Simulation summary

Compound	Functional	Calculated Eg [eV]	experimental value
beta-BiNbO4	r²SCAN	3.05	band gap 3.36 eV (powder, diffuse reflectance)